Calculated properties

Calculations on CLiN (Pnma, orthorhombic) with HSE06 hybrid DFT (remark: doubtful: two programs disagree under PBEsol) yield a lattice parameter c of 6.776 Å. In experiments on it, a = 8.73, b = 3.73, c = 6.52 Å (diffraction, on the paper's own axes). Calculations on Mg2SSe4Zn3 (R3m, rhombohedral) (+1.6% isotropic strain within the (10-10) plane) with HSE06 hybrid DFT yield a lattice parameter c of 50.81 Å, a density ρ of 4.075 g/cc, a mean nearest-neighbour (NN) spacing of 2.473 Å, a minimum distance from Zn to its nearest neighbors of 2.368 Å, a longest Zn–neighbour distance in the first coordination sphere of 2.500 Å and an out-of-plane strain normal to (10-10) of -1.344 %. Calculations on C4CdHgN4S4 (I-4, tetragonal) (-1.5% strain applied along the [100] axis) with r2SCAN meta-GGA (remark: doubtful: two programs disagree under PBEsol) yield a lattice parameter c of 4.280 Å. Experimentally, unstrained C4CdHgN4S4 (I-4) has c = 4.218 Å (X-ray diffraction). Calculations on tetragonal BaO2 (-0.75% strain applied along the [110] axis) with HSE06 hybrid DFT (remark: doubtful: two programs disagree under PBEsol) yield a lattice parameter c of 6.869 Å. In experiments on unstrained BaO2 (CaC2 type, I4/mmm), c = 6.841 Å. Calculations on BeMg2Zn2Te5 (R3m) (+2.4% uniaxial strain along [1-100]) with GGA-PBEsol yield a lattice parameter c of 53.42 Å, a density ρ of 4.727 g/cc, a mean nearest-neighbour (NN) spacing of 2.613 Å, a minimum distance from Te to its nearest neighbors of 2.422 Å, a longest Te–neighbour distance in the first coordination sphere of 2.784 Å and a mean transverse normal strain of -0.670 %. Calculations on AlHg2LiSe4 (I-4, tetragonal) (+1% isotropic strain within the (110) plane) with r2SCAN meta-GGA yield a lattice parameter c of 12.03 Å, a density ρ of 5.929 g/cc, a mean nearest-neighbour (NN) spacing of 2.492 Å, a minimum distance from Se to its nearest neighbors of 2.403 Å, a longest Se–neighbour distance in the first coordination sphere of 2.702 Å and an out-of-plane strain normal to (110) of -0.765 %. With GGA-PBEsol, we obtain for In3Al2N4As (R3m) (-2% biaxial strain in the (10-10) plane) a lattice parameter c of 42.90 Å, a density ρ of 5.775 g/cc, a mean nearest-neighbour (NN) spacing of 2.030 Å, a minimum distance from In to its nearest neighbors of 2.117 Å, a longest In–neighbour distance in the first coordination sphere of 2.166 Å and an out-of-plane strain normal to (10-10) of 1.899 %. With HSE06 hybrid DFT, we obtain for F6PbZn (R-3, rhombohedral) (+1% strain applied along the [1-100] axis) a lattice parameter c of 14.14 Å, a density ρ of 5.260 g/cc, a mean nearest-neighbour (NN) spacing of 2.035 Å, a minimum distance from Pb to its nearest neighbors of 2.064 Å, a longest Pb–neighbour distance in the first coordination sphere of 2.064 Å and a mean transverse normal strain of -0.044 %. Measurements on unstrained F6PbZn (LiSbF6 type, R-3) find a = 5.21, c = 14.15 Å (298 K). Calculations on γ-H4NBr (P4/nmm) (+0.75% uniaxial strain along [100]) with HSE06+D3 yield a lattice parameter c of 4.107 Å, a density ρ of 2.411 g/cc, a mean nearest-neighbour (NN) spacing of 1.254 Å, a minimum distance from H to its nearest neighbors of 1.032 Å, a longest H–neighbour distance in the first coordination sphere of 1.032 Å and a mean transverse normal strain of -0.223 %. When unstrained H4NBr (solid, Pm-3m) is measured, the density is 2.43 g/cm³ (printed as specific gravity). When unstrained H4NBr (γ, PH4I type (B10), P4/nmm) is measured, a = 5.7, c = 4 Å (below about -40 C). Calculations on YPd2Ge2 (I4/mmm) (+1% uniaxial strain along [100]) with r2SCAN meta-GGA yield a lattice parameter c of 10.06 Å, a density ρ of 8.120 g/cc, a mean nearest-neighbour (NN) spacing of 2.618 Å, a minimum distance from Y to its nearest neighbors of 3.249 Å, a longest Y–neighbour distance in the first coordination sphere of 3.314 Å and a mean transverse normal strain of -0.287 %. With HSE06 hybrid DFT, we obtain for AgCdCuSe4Si (I-4, tetragonal) (+2.4% strain applied along the [110] axis) a lattice parameter c of 11.25 Å, a density ρ of 5.338 g/cc, a mean nearest-neighbour (NN) spacing of 2.408 Å, a minimum distance from Cu to its nearest neighbors of 2.445 Å, a longest Cu–neighbour distance in the first coordination sphere of 2.446 Å and a mean transverse normal strain of -0.821 %. Calculations on Cd2Ir3Zr2 (R-3m, rhombohedral) (+1.2% strain applied along the [1-100] axis) with r2SCAN meta-GGA yield a lattice parameter c of 21.69 Å, a density ρ of 12.32 g/cc, a mean nearest-neighbour (NN) spacing of 2.730 Å, a minimum distance from Ir to its nearest neighbors of 2.673 Å, a longest Ir–neighbour distance in the first coordination sphere of 3.126 Å and a mean transverse normal strain of -0.410 %. With HSE06 hybrid DFT, we obtain for wurtzite ZnO (P63mc) (-3% biaxial strain in the (10-10) plane) a lattice parameter c of 5.065 Å, a density ρ of 5.824 g/cc, a mean nearest-neighbour (NN) spacing of 1.962 Å, a minimum distance from Zn to its nearest neighbors of 1.962 Å, a longest Zn–neighbour distance in the first coordination sphere of 1.972 Å and an out-of-plane strain normal to (10-10) of 3.257 %. As measured, ZnO (P63mc) has c = 5.207 Å (undoped). As measured, unstrained ZnO (zincite, P63mc) has a density of 5.606 g/cm³. Calculations on CsLuS2 (R-3m, rhombohedral) with GGA-PBEsol (remark: doubtful) yield a lattice parameter c of 23.72 Å. When it is measured, a = 3.98, c = 23.91 Å. Calculations on Au4La5Li2Y (I4mm, tetragonal) with r2SCAN meta-GGA (remark: doubtful: two programs disagree under PBEsol) yield a lattice parameter c of 22.52 Å. Calculations on Lu2O2Te (P-3m1, trigonal) (-0.5% isotropic strain within the (10-10) plane) with HSE06 hybrid DFT yield a lattice parameter c of 7.050 Å, a density ρ of 9.488 g/cc, a mean nearest-neighbour (NN) spacing of 2.386 Å, a minimum distance from Lu to its nearest neighbors of 2.212 Å, a longest Lu–neighbour distance in the first coordination sphere of 2.274 Å and an out-of-plane strain normal to (10-10) of 0.372 %. Calculations on Sn4STe3 (R-3m) (+2% uniaxial strain along [11-20]) with r2SCAN meta-GGA yield a lattice parameter c of 42.61 Å, a density ρ of 6.085 g/cc, a mean nearest-neighbour (NN) spacing of 3.077 Å, a minimum distance from S to its nearest neighbors of 2.931 Å, a longest S–neighbour distance in the first coordination sphere of 2.985 Å and a mean transverse normal strain of -0.669 %. Calculations on alpha-cristobalite GeO2 (+0.75% strain applied along the [100] axis) with r2SCAN meta-GGA yield a lattice parameter c of 7.102 Å, a density ρ of 3.912 g/cc, a mean nearest-neighbour (NN) spacing of 1.744 Å, a minimum distance from O to its nearest neighbors of 1.744 Å, a longest O–neighbour distance in the first coordination sphere of 1.746 Å and a mean transverse normal strain of -0.081 %. Experiment gives unstrained GeO2 (rutile, P42/mnm) a density of 6.28 g/cm³ (298 K). Experiment gives unstrained GeO2 (α-cristobalite type, P41212) a = 4.99, c = 7.06 Å. Calculations on Mo2O3 (R-3c, rhombohedral) (+1% strain applied along the [11-20] axis) with r2SCAN meta-GGA yield a lattice parameter c of 16.75 Å, a density ρ of 7.588 g/cc, a mean nearest-neighbour (NN) spacing of 2.048 Å, a minimum distance from O to its nearest neighbors of 2.048 Å and a longest O–neighbour distance in the first coordination sphere of 2.131 Å. Calculations on Ba2Ge2RhRu (P-4m2, tetragonal) (+1% strain applied along the [100] axis) with GGA-PBEsol yield a lattice parameter c of 8.240 Å, a density ρ of 6.777 g/cc, a mean nearest-neighbour (NN) spacing of 2.746 Å, a minimum distance from Ru to its nearest neighbors of 2.464 Å, a longest Ru–neighbour distance in the first coordination sphere of 2.479 Å and a mean transverse normal strain of -0.514 %. With HSE06 hybrid DFT, we obtain for As4CdGe2Mg (I-4, tetragonal) (-1% strain applied along the [100] axis) a lattice parameter c of 11.26 Å, a density ρ of 4.843 g/cc, a mean nearest-neighbour (NN) spacing of 2.487 Å, a minimum distance from Mg to its nearest neighbors of 2.609 Å, a longest Mg–neighbour distance in the first coordination sphere of 2.610 Å and a mean transverse normal strain of 0.356 %. With HSE06 hybrid DFT, we obtain for As4CaMg5 (P-3m1, trigonal) (-4.5% isotropic strain within the (10-10) plane) a lattice parameter c of 13.22 Å, a density ρ of 3.641 g/cc, a mean nearest-neighbour (NN) spacing of 2.646 Å, a minimum distance from Ca to its nearest neighbors of 2.955 Å, a longest Ca–neighbour distance in the first coordination sphere of 3.089 Å and an out-of-plane strain normal to (10-10) of 3.583 %. With r2SCAN meta-GGA, we obtain for O3PbZr (R-3, rhombohedral) (remark: doubtful: two programs disagree under PBEsol) a lattice parameter c of 19.65 Å and a mean bond length between the Pb site and its 6 nearest neighbours of 2.976 Å. With HSE06 hybrid DFT, we obtain for CdI4Na2 (I-42m, tetragonal) (remark: doubtful: two programs disagree under PBEsol) a lattice parameter c of 12.21 Å. With r2SCAN meta-GGA, we obtain for MgZnGeS4 (I-4) (-1.2% uniaxial strain along [110]) a lattice parameter c of 10.51 Å, a density ρ of 3.181 g/cc, a mean nearest-neighbour (NN) spacing of 2.275 Å, a minimum distance from Zn to its nearest neighbors of 2.335 Å, a longest Zn–neighbour distance in the first coordination sphere of 2.336 Å and a mean transverse normal strain of 0.315 %. With r2SCAN meta-GGA, we obtain for Al2Ga3N4P (R3m, rhombohedral) (-0.5% isotropic strain within the (10-10) plane) a lattice parameter c of 40.54 Å, a density ρ of 4.684 g/cc, a mean nearest-neighbour (NN) spacing of 1.951 Å, a minimum distance from N to its nearest neighbors of 1.886 Å, a longest N–neighbour distance in the first coordination sphere of 1.986 Å and an out-of-plane strain normal to (10-10) of 0.360 %. With r2SCAN meta-GGA, we obtain for CGeSi10 (P3m1, trigonal) (-0.75% isotropic strain within the (11-20) plane) a lattice parameter c of 18.31 Å, a density ρ of 2.727 g/cc, a mean nearest-neighbour (NN) spacing of 2.236 Å, a minimum distance from C to its nearest neighbors of 1.904 Å, a longest C–neighbour distance in the first coordination sphere of 1.904 Å and an out-of-plane strain normal to (11-20) of 0.494 %. With r2SCAN meta-GGA, we obtain for AuCaSiZn2 (I4mm, tetragonal) (-1.2% strain applied along the [100] axis) a lattice parameter c of 11.02 Å, a density ρ of 7.096 g/cc, a mean nearest-neighbour (NN) spacing of 2.599 Å, a minimum distance from Ca to its nearest neighbors of 3.146 Å, a longest Ca–neighbour distance in the first coordination sphere of 3.560 Å and a mean transverse normal strain of 0.264 %. With r2SCAN meta-GGA, we obtain for Ge2Pb3Se2Te3 (R3m, rhombohedral) (remark: doubtful) a lattice parameter c of 55.55 Å. With r2SCAN meta-GGA, we obtain for anatase O2Ti (-1% isotropic strain within the (100) plane) a lattice parameter c of 9.495 Å, a density ρ of 3.905 g/cc, a mean nearest-neighbour (NN) spacing of 1.927 Å, a minimum distance from Ti to its nearest neighbors of 1.918 Å, a longest Ti–neighbour distance in the first coordination sphere of 1.998 Å and an out-of-plane strain normal to (100) of 0.804 %. Experimentally, unstrained O2Ti (anatase, I41/amd) has a = 3.784, c = 9.515 Å and a density of 3.87 g/cm³. With r2SCAN meta-GGA, we obtain for AsFrNa2S4 (I-42m, tetragonal) (+0.75% isotropic strain within the (100) plane) a lattice parameter c of 8.981 Å, a density ρ of 3.326 g/cc, a mean nearest-neighbour (NN) spacing of 2.516 Å, a minimum distance from Na to its nearest neighbors of 2.845 Å, a longest Na–neighbour distance in the first coordination sphere of 2.872 Å and an out-of-plane strain normal to (100) of -0.566 %. Calculations on stannite Ag2CoS4Sn (-1.6% isotropic strain within the (100) plane) with HSE06 hybrid DFT yield a lattice parameter c of 11.96 Å, a density ρ of 4.748 g/cc, a mean nearest-neighbour (NN) spacing of 2.402 Å, a minimum distance from S to its nearest neighbors of 2.343 Å, a longest S–neighbour distance in the first coordination sphere of 2.548 Å and an out-of-plane strain normal to (100) of 2.289 %.